alpha-cristobalite-like CO2 (-1.2% biaxial strain in the (001) plane) was studied in PET-OMat-S (machine-learned potential), where its volume equals 7.7 Å³/atom. Experimentally, unstrained CO2 (Pa-3) has a volume of 14.82 Å³/atom (150 K, diffraction).
Within HSE06@PBE, Cd3SSeTe [Cc] is found to have a calculated band gap of 1.27 eV.
Within WC, a sheet of LaYTe6 (+0.75% biaxial strain in its plane) is found to have a work function of 5.25 eV.
B2 RuAl [Pm-3m] (+1.5% biaxial strain in the (111) plane, other dimensions held) was studied in PBEsol, where its mean distance to the nearest neighbour equals 2.577 Å, its shortest distance from Al to its first shell of neighbours equals 2.577 Å and its longest distance from Al to its first shell of neighbours equals 2.612 Å.
Within PBE+D3(BJ), ordered AlSe0.75S0.25 [P3m1] is found to have a hole mass (harmonic mean over directions) of 0.462 m_e, a shear modulus (Hill average) of 19.09 GPa, a Young's modulus (Hill average) of 47.62 GPa, an elastic constant C11 of 97.09 GPa and an elastic constant C12 of 26.37 GPa.
Within PET-OMAD-S (machine-learned potential), ordered Si0.5Ge0.5 [Cm] is found to have a volume of 21.2 Å³/atom.
Within vdW-DF2, SiC [P63/mmc] (at 2 GPa) is found to have a calculated band gap of 0.84 eV. In experiments on SiC (4H, P63mc) at ambient pressure, the band gap is 3.3 eV (indirect).
CrTaS2Se2 [P3m1] (+1.5% biaxial strain in the (0001) plane) was studied in r2SCAN+rVV10, where its volume equals 19.7 Å³/atom.
Within PBE+U, CsCo2NbO6 [Pmn21] is found to have a lattice constant a of 8.768 Å, a lattice constant b of 4.137 Å and a lattice constant c of 10.18 Å.
hexagonal WSi2 (-4.5% biaxial strain in the (0001) plane, other dimensions held) was studied in PBE (remark: without LO-TO splitting), where its top optical phonon equals 482 cm-1. In experiments on WSi2 (I4/mmm), the highest zone-centre phonon is 450 cm⁻¹ (film, Raman scattering).
bcc Fe was studied in PBE, where its density of states within about 0.2 eV of the Fermi level equals 0.962 states/eV per atom, its mean Fermi velocity equals 3.962 10⁵ m/s, its spin polarisation near the Fermi level equals 47.85 %, its shear modulus (Hill average) equals 86.91 GPa, its Young's modulus (Hill average) equals 226.8 GPa and its elastic constant C11 equals 279.1 GPa. In experiments on Fe (Im-3m), the shear modulus is 83 GPa (bcc), the Young's modulus is 210 GPa (99% Fe) and the C11 is 237 GPa (bcc, 250 K).
Within PBEsol, Ge2SbInTe5 [P3m1] (remark: doubtful: it includes the strain energy of another functional's geometry) is found to have an energy of formation of -0.16 eV/atom.